[DFT (PBEsol)] CoCu3Al3 (space group No. 160), +1.2% biaxial strain in the (0001) plane: net magnetization = 0.08 μB per atom
[BLYP] L10 NiFe (space group No. 123): net magnetization = 1.67 μB per atom [experiment: NiFe (alloy, Fm-3m): saturation moment per atom = 1.64 μB (magnetic induction)]
[revPBE] Co5Ru3 (space group No. 187): net magnetization = 1.03 μB per atom
[DFT (PBE)] HfCo3C2 (space group No. 191), on the lattice of HfCo3B2: net magnetization = 0.00 μB per atom
[WC] TaMoCo6 (space group No. 123), +4.5% biaxial strain in the (001) plane: net magnetization = 0.26 μB per atom
[WC] LuVO3 (space group No. 221) (remark: doubtful): net magnetization = 0.10 μB per atom
[r²SCAN+rVV10] AsMnO3 (space group I4mm): net magnetization = 0.19 μB per atom
[PBE+U] KFeS2O8 (space group No. 12): net magnetization = 0.00 μB per atom